Computed values

formula, space group, case, theory, result, experiment
Li2GeI4, Fmm2, -, "r²SCAN, for one domain at 0 K", absolute c-axis piezoelectric strain coefficient d33 12.7 pC/N, -
Pd₆SnPo₂, I4mm, -, r2SCAN, total magnetic moment per atom 0.00 μ_B/atom, -
Mg₂V₃CN₄, R-3m, -, r2SCAN, bulk elastic modulus 247 GPa, -
Zr3AlC, Cmcm, -, r2SCAN, planar-surface αs 50 %; negative of the ratio of the real to the imaginary part of the permittivity at 532 nm 0.00; spectral reflectance at 532 nm 44 %; light transmittance τv of a layer of thickness 10 nm under daylight illumination 31 %; ΔR between polarizations at 532 nm 12 points; middle principal plasma frequency normalised by the highest 0.56, -
CuCN, R3m, -, HSE06, computed band gap 3.64 eV, -
TaPt₃, P2₁/m, -, r²SCAN+rVV10, calculated density 20.60 g/cm3; decomposition energy (negative if stable) -97 meV atom⁻¹; cohesive energy 7.45 eV per atom; DOS at the Fermi level 0.32 per eV per atom, -
NaSbTe₂, Cc, start: HSE06, G0W0@HSE06 with spin-orbit coupling, computed band gap 1.05 eV, "NaSbTe2 (alloy, Fm-3m): band gap 0.47 eV"
BiSI, Pmmn, -, r²SCAN+D4, electron density-of-states effective mass 1.18 m₀; smallest splitting between the lowest and next conduction bands near the conduction band minimum 0.00 eV; m*e along the lightest axis 0.09 m₀; heaviest principal electron mass 2.81 m₀; vertical energy gap from the conduction band edge to the next band up 0.00 eV; hole density-of-states effective mass 2.90 m₀, -
RbLiBeF₄, P6₃, -, r²SCAN+rVV10, low-frequency dielectric constant 4.3, -
CsNa₂BN₂, I4/mmm, -, r2SCAN, calculated density 3.63 g/cm3; decomposition energy (negative if stable) -38 meV atom⁻¹; cohesive energy 3.74 eV per atom, -
AcZn3N3, R-3, -, "a calculation of effective masses (r²SCAN on HSE06's structure, without spin-orbit coupling)", minimum eigenvalue of the hole effective-mass tensor 1.15 m₀; hole effective mass in the heaviest direction 2.62 m₀; vertical energy spacing from the valence band edge to the next band below 0.17 eV; smallest splitting between the lowest and next conduction bands near the conduction band minimum 2.08 eV; minimum splitting between the top two valence bands near the VBM 0.00 eV; mean m* of the heavier charge carrier (r²SCAN) 1.42 m₀, -
Ba₂La₂ZnW₂O₁₂, R-3, -, HSE06, computed band gap 4.75 eV, "band gap 3.75 eV (powder, diffuse reflectance)"
Ca2RhAl, R3m, -, r2SCAN, ΔHf -0.50 eV per atom, -
Mo₃Ru₂Rh₄B₆, P1, -, r2SCAN, calculated density 9.79 g/cm3; cohesive energy 6.23 eV per atom; DOS at the Fermi level 0.352 per eV per atom, -
CsRbPt, P6₃/mmc, -, r²SCAN+rVV10, calculated density 6.71 g/cm3; decomposition energy (negative if stable) 82 meV atom⁻¹; cohesive energy 2.61 eV per atom, -
Rb3OBr, Pm-3m, -, r²SCAN+rVV10, total magnetic moment per atom 0.00 μ_B/atom, -
ordered Rb₀.₅Na₀.₅SnP, P-3m1, -, rev-vdW-DF2, computed band gap 0.31 eV, -
CuCd₂I₅, Cmcm, -, r²SCAN+rVV10, vertical energy spacing from the valence band edge to the next band below 0.00 eV; smallest splitting between the lowest and next conduction bands near the conduction band minimum 0.12 eV; minimum splitting between the top two valence bands near the VBM 0.00 eV; minimum in-plane hole mass mh* 0.57 m₀; maximum-to-minimum intralayer mh* ratio 88.2, -
Li₂Si₄O₉, R3, -, r2SCAN, ion-clamped dielectric constant 2.16, -
LaCd2SbO6, R3, -, r2SCAN, computed lowest direct bandgap 2.37 eV, -
thorium brannerite (ThTi₂O₆), -, -, "HSE06, of the electrons alone, at long wavelengths", n_max − n_min 0.094; n 2.146, -
PaNpO₆, Fm-3m, -, PBEsol, atomic volume 17.9 Å³/atom, -
ordered Na₀.₅Li₀.₅CuTe, P-4m2, -, HSE06, atomic volume 20.6 Å³/atom, -
CaAgBi, Pnma, -, r2SCAN, calculated density 7.43 g/cm3; decomposition energy (negative if stable) 11 meV atom⁻¹; DOS at the Fermi level 0.00 per eV per atom, -